First-principles data

crystal	symmetry	case	theory	formation enthalpy [eV per atom]	experiment
uranium digermanide (UGe2)	Cmmm	-	r2SCAN	-0.40	formation enthalpy = -20.9 kcal/mol (298 K)
Pd3Gd	Pm-3m	-	r2SCAN	-0.85	formation enthalpy = -319 kJ/mol (powder, direct synthesis calorimetry)
Cu2CdSiSe3S	Cm	-	HSEsol	-0.56	-
Ag2TlNa3O6	C2/m	-	r2SCAN+rVV10	-0.94	-
HoKTe4	P4/nbm	-	r2SCAN+rVV10	-1.09	-
Ni4TiSc3	P4/mmm	-	r2SCAN	-0.44	-
LiZr2Te4	P2/m	-	r2SCAN+rVV10	-1.11	-
NiMnZr	Amm2	-	r2SCAN	-0.30	-
PbAgSbTe3	P3m1	-	r2SCAN+rVV10	-0.21	-
ordered SnSe0.5S0.5	Pmc21	-	optB86b-vdW	-0.50	-
half-Heusler BiNiMg	F-43m	-	r2SCAN	-0.21	-
ZnRh3Sm2	R-3m	-	r2SCAN	-0.76	-
WTiB2	Amm2	-	r2SCAN	-0.83	-
ordered ZnTe0.2S0.8	I-4m2	-	r2SCAN+rVV10	-0.85	-
niobium monoboride (NbB)	Fm-3m	-	r2SCAN	-0.68	-
CdIO3F	P212121	-	HSE06	-0.94	-
W4Cr5	I4/mmm	-	LDA	0.11	-
ilmenite-type SnTiO3	-	-	r2SCAN+rVV10	-2.59	-
ZrCu4S4	I-42m	-	r2SCAN	-0.64	-
Ga2Mn	P-1	-	r2SCAN	-0.10	-
Hf2ThN4	Cmcm	-	r2SCANh	-1.93	-
AlFeBi2O6	Pc	-	r2SCAN	-1.87	-
Rb2MgWO10As2	P1	-	r2SCAN	-2.06	-
cementite-type Pd3P	-	-	r2SCAN	-0.51	-
InSm3S6	Cmc21	-	r2SCAN	-2.00	-
Hf2Be2In	P4/mbm	-	r2SCAN	-0.30	-
VNi12Ge3	Im-3m	-	r2SCAN	-0.23	-
VTi4Si3	I4/mcm	-	r2SCAN+rVV10	-0.80	-
indium niobate (InNbO4)	P2/c	-	r2SCAN	-2.51	-
HfCu2Ca2S5	C2/m	-	HSE06	-1.54	-
La8Si8CO28	P1	spin-unpolarized	r2SCAN	-3.29	-
Cu4MgNd	F-43m	-	r2SCAN	-0.18	-